Simulation summary

InS (space group R3m) / PBE+D3(BJ) / V/N 26.2 Å³/atom; vs measured: InS (Pnnm): volume = 23.29 Å³/atom (diffraction)
SrPbZrTiO6 (space group P4mm), +1.5% uniaxial strain along [001] / DFT (PBEsol) / V/N 13.3 Å³/atom
KPb2PF2 (space group P-6m2), at 2 GPa / PW91 / V/N 22.2 Å³/atom
HfSnSSe₃ (space group P3m1), (0001) biaxial strain, ε = -2% / PBE+D3(BJ) / V/N 23.5 Å³/atom
Ga₃P₂As (space group Imm2), [001] axis strained uniaxially by +2.4% / DFT (PBE) / V/N 22.0 Å³/atom
InGa3Al2N6 (space group Cm), +1% uniaxial strain along [010] / PET-OMAD-S+D3(BJ) (machine-learned potential) / V/N 11.6 Å³/atom
HfTaV₄N₆ (space group P3m1), (101̄0) biaxial strain, ε = -0.8% / r2SCAN meta-GGA / V/N 9.4 Å³/atom
monoclinic WO₃ (space group P2₁/c), (001) biaxial strain, ε = -2% / DFT (PBEsol) / V/N 13.3 Å³/atom; vs measured: unstrained WO3 (P21/c): volume = 13.24 Å³/atom (diffraction)
NiFe (space group R3̄m), [0001] axis strained uniaxially by +1% / DFT (PBEsol) / V/N 10.8 Å³/atom; vs measured: unstrained NiFe (P4/mmm): volume = 11.49 Å³/atom (diffraction)
c-ZrO₂ / DFT (PBE) / V/N 11.2 Å³/atom; vs measured: volume = 10.99 Å³/atom (diffraction)
Hg5SSe2Te2 (space group R3m) / revPBE / V/N 32.1 Å³/atom
Nb₅Ti₃N₈ (space group P2/m) / MACE-MPA-0 (machine-learned potential) / V/N 10.4 Å³/atom